Computed values

According to AM05, nine-layer rhombohedral barium ruthenate has an atomic volume of 13.6 Å^3/atom. When it is measured, the volume is 13.78 Å³/atom (diffraction).